| Compound | Space group | System | Theory | Remark | Result | measured |
|---|---|---|---|---|---|---|
| Cr3Fe3GeAs2 | P-62m, no. 189 | - | HISS | - | theoretical VBM–CBM gap 0.0 eV | - |
| Nb3W5Mo8 | Cmmm | Zr substituting for Nb (site 1 of 2), 16.7% Zr | DFT-r2SCAN | - | density of electronic states g(E) within roughly 0.4 eV on either side of the Fermi level 0.507 states/eV per atom | - |
| T′-La2CuO4 | I4/mmm | Ca substituting for Cu, 1 in 5 | vdW-DF2 | doubtful: a missing or small moment may come from starting with too little spin, or none | density of electronic states g(E) within roughly 0.4 eV on either side of the Fermi level 0.087 states/eV per atom | - |
| B-V2O5 | C2/c | Si substituting for V, 1 in 8 | LC-ωPBE | - | theoretical width of the largest electronic gap close to EF 8.327 eV; theoretical energy of the lowest unoccupied state relative to the highest occupied state 8.327 eV; cell spin magnetic moment 1 μB; maximum local spin moment 0.831 μB | undoped V2O5 (orthorhombic layered (Pmmn)): optical gap 2.3 eV (single crystal, 300 K, transmission EELS) |
| GaAl6BN8 | F-43m, no. 216 | neutral interstitial lithium (Li_i), 32-atom supercell | DFT-PBEsol | doubtful | cell spin magnetic moment 0.109 μB; maximum local spin moment 0.020 μB | - |
| CsTaP2O8 | C2/m, no. 12 | - | DFT-HSE06 | - | lattice parameter a 8.855 Å; unit cell dimension b 5.232 Å; length of lattice vector c 9.048 Å | - |
| Ge3Si | Pmm2, no. 25 | indium substituting for germanium (In_Ge) (next to 4 Ge), substitution level 1/24 | LAK | doubtful: it includes the strain energy of another functional's geometry | substitutional energy 0.8 eV | - |
| Hf2N2Se | P63/mmc, no. 194 | - | r2SCAN+D3(BJ)-ATM | - | formation energy per atom -1.9 eV atom⁻¹ | - |